half-Heusler TiPdGe, neutral v(Ti), 48-atom supercell by GGA-PBEsol (remark: doubtful: the moment doesn't fit the electron count, so bands are partly filled on this k-mesh) => net spin moment of the cell 1.126 μB, largest spin moment on one atom 0.055 μB
cubic Mg6 N1 Si2 (Fm3̄m), Sn(Mg), 1/48 substitution by GGA-PBEsol => density of states within about 0.4 eV of the Fermi level 0.315 states/eV per atom
Pb2CdSTe2 (P-3m1), (10-10) surface, 11.3 Å film by vdW-DF-cx => electron affinity 4.24 eV
A15 Nb3Pt (Pm-3n), W substituting for Nb, 1 in 24 by MS-PBEl => density of states within about 0.4 eV of the Fermi level 1.064 states/eV per atom
rhombohedral Cd3 Hg2 Se1 Te4 (R3m), (112̄0) facet, film thickness 6.8 Å by GGA-PBEsol => electron affinity 4.00 eV
trigonal Hg1 Se1 Te1 Zn1 (P3m1), (112̄0) facet, film thickness 10.7 Å by HSE => ionization energy 5.57 eV
rhombohedral Ni1 Ru5 (R32), Co(Ni), 1/4 substitution by LDA => density of states within about 0.4 eV of the Fermi level 0.990 states/eV per atom
orthorhombic gersdorffite (NiAsS), (010) facet, film thickness 5.6 Å by BEEF-vdW => work function 4.99 eV
monoclinic Ag1 Cd1 K1 S2 (P2/c), neutral Ag(Cd), 30-atom supercell by LDA => net spin moment of the cell 0.991 μB, largest spin moment on one atom 0.182 μB
tetragonal Co4 Ir2 Ta1 Ti1 (P4mm), Ru(Ir), 1/8 substitution by SCAN+rVV10 => density of states within about 0.4 eV of the Fermi level 0.827 states/eV per atom
O1-NiO₂ by M06-HF => theoretical widest gap near the Fermi level 9.067 eV, theoretical gap between filled and empty levels 9.067 eV
monoclinic Se4 Ti3 (C2/m), (110) facet, film thickness 10.0 Å by GGA-PBEsol => density of states within about 0.2 eV of the Fermi level 0.811 states/eV per atom
tetragonal Cl6 K2 Mn1 Na1 (I4/m) by GGA-PBEsol (remark: doubtful) => theoretical widest gap near the Fermi level 0.760 eV
tetragonal Al5 Ni2 Pt2 Ru1 (P4mm), neutral Pt(Ni) (14-fold site), 40-atom supercell by r²SCAN => density of states within about 0.4 eV of the Fermi level 0.355 states/eV per atom
cubic Mo3 W1 (Pm3̄n), neutral Mo(W), 32-atom host supercell, W-rich regime by r²SCAN => defect formation energy -0.10 eV
tetragonal Sn1 Ti2 Zn1 (P4/mmm), Pb(Sn), 1/8 substitution by r2SCAN+SOC => density of states within about 0.4 eV of the Fermi level 0.711 states/eV per atom
tetragonal Mo1 O5 V1 (P4/n) by AK13 => largest spin moment on one atom 1.061 μB; vs observed: ordered moment = 0.41 μB (for V, 2 K, neutron powder diffraction)
tetragonal Au2 Pd5 Sb1 (I4/mmm), (100) facet, film thickness 10.2 Å by GGA-PBEsol => surface energy 1.50 J/m2
tetragonal Al2 Ba1 Te4 (P4/nbm), (100) facet, film thickness 4.2 Å by HSE => surface energy 0.19 J/m2
tetragonal Cu1 Ti2 W1 (P4/mmm), (110) facet, film thickness 6.7 Å by r²SCAN => work function 4.47 eV
Pb3 Th1, (111) slab, ≈11 Å thick, Pb → Sn substitution at the outermost Pb sites by GGA-PBEsol => theoretical band gap 0.00 eV
cubic Cu1 O1 Pd3 (Pm3̄m) by LDA+U => density of states within about 0.4 eV of the Fermi level 0.530 states/eV per atom
monoclinic As1 Ga2 In1 Sb2 (Cm) by GGA-PBEsol => volume 28.3 Å³/atom
tetragonal Ca1 Si4 Sr1 (I4̄m2), Zr(Ca), 1/5 substitution by r²SCAN => density of states within about 0.4 eV of the Fermi level 0.278 states/eV per atom
monoclinic Mn1 Ni5 Pt6 (P2/m) by HISS => net moment 1.02 μB/atom
trigonal As1 In4 P3 (P3m1) by HSE => theoretical widest gap near the Fermi level 1.031 eV, theoretical gap between filled and empty levels 1.031 eV
trigonal Ag7 Au2 (P3̄1m) by MS-B86bl => volume 17.1 Å³/atom
monoclinic Se4 Ti1 Zr1 (P2/m) by OFR2 (remark: doubtful: it includes the strain energy of another functional's geometry) => energy of mixing from TiSe2 and ZrSe2 in the P-3m1 structure 19.66 meV/atom
orthorhombic O4 Ti1 V1 (Pmma) by PBEsol+DMFT => largest lasting moment of a d shell in the paramagnet 0.909 μB, largest instantaneous moment of a d shell 1.551 μB, mass enhancement of the quasiparticles 4.027
monoclinic Ba1 Co1 O5 Ta1 (C2/c), neutral v(Co), 32-atom supercell by GGA-PBEsol => density of states within about 0.4 eV of the Fermi level 0.180 states/eV per atom, spin polarisation near the Fermi level 5.95 %, net spin moment of the cell 15 μB, largest spin moment on one atom 2.907 μB
tetragonal Ca1 Pd2 Sc2 (P4/mbm), (100) facet, film thickness 7.8 Å by HSE => work function 3.49 eV
rhombohedral Co1 Rh3 Ru3 (R3m), (112̄0) facet, film thickness 6.6 Å by r²SCAN => net moment 0.50 μB/atom